DFT results

| Formula | Space group | Method | Average volume per atom [A^3/atom] | experimental value |
|---|---|---|---|---|
| La₄PSe₂S | I4/mmm, No. 139 | vdW-DF3-opt1 | 27 | - |
| caesium lead iodide | Cmcm, No. 63 | PET-OMAD-S (machine-learned potential) | 44 | CsPbI3 (Pnma): volume 44.39 Å³/atom (293 K, diffraction) |
| vanadium tin sulfide VSn₂S₆ | R3̄, No. 148 | r2SCAN+D3(BJ) | 21 | - |
| NdAlGe2 | P-3m1 | DFT-HSE06 | 23 | - |
| CaO2 | Pna21 | DFT-HSE06 | 13 | - |
| intermetallic V₄Co₅ | I4/mmm, No. 139 | DFT-r2SCAN | 11 | - |
| strontium titanium nitride SrTiN₂ | P4/nmm, No. 129 | SevenNet-0 (machine-learned potential) | 15 | - |
| intermetallic TiCo₃Ni₅ | Imm2, No. 44 | DFT-PBEsol | 11 | - |
| LiCuZnHfS₄ | P222, No. 16 | BLYP | 22 | - |
| gallium monoarsenide | Cmc2₁, No. 36 | DFT-PBEsol | 23 | GaAs (F-43m): volume 22.59 Å³/atom (diffraction) |
| intermetallic Ca₃Ag₂ | P4/mbm, No. 127 | PET-OMAD-S (machine-learned potential) | 28 | - |
| intermetallic VPt₂Pd₆ | Fmmm, No. 69 | DFT-r2SCAN | 15 | - |
| CsLiSeO₄ | F4̄3m, No. 216 | SevenNet-0 (machine-learned potential) | 21 | - |
| Zr3Rh2PdAlIn2 | Amm2 | MACE-MPA-0 (machine-learned potential) | 19 | - |
| Ga8Te5S3 | Pm | rev-vdW-DF2 | 28 | - |
| intermetallic LaTi₂Ga₄ | I4/mmm, No. 139 | PET-MAD-S 1.6 (machine-learned potential) | 19 | - |
| intermetallic Pt₄AgZn₅ | P4/mmm, No. 123 | DFT-r2SCAN | 14 | - |
| cesium silver gold fluoride Cs₂AgAuF₆ | I4/mmm, No. 139 | SevenNet-l3i5+D3(BJ) (machine-learned potential) | 20 | - |
| strontium lead telluride SrPbTe₂ | P3̄1m, No. 162 | N12 | 36 | - |
| intermetallic Co₄PtNi₂ | R3m, No. 160 | DFT-r2SCAN | 12 | - |
| RbScF2Cl2 | P4/mmm | DFT (LDA) | 22 | - |
| Cd2Hg2SeTeS2 | Cm | DFT-r2SCAN | 29 | - |
| Cu₂AgInTiSe₄ | P4̄2m, No. 111 | SCAN | 25 | - |
| Ag3VSe4 | P-43m | SevenNet-l3i5 (machine-learned potential) | 31 | - |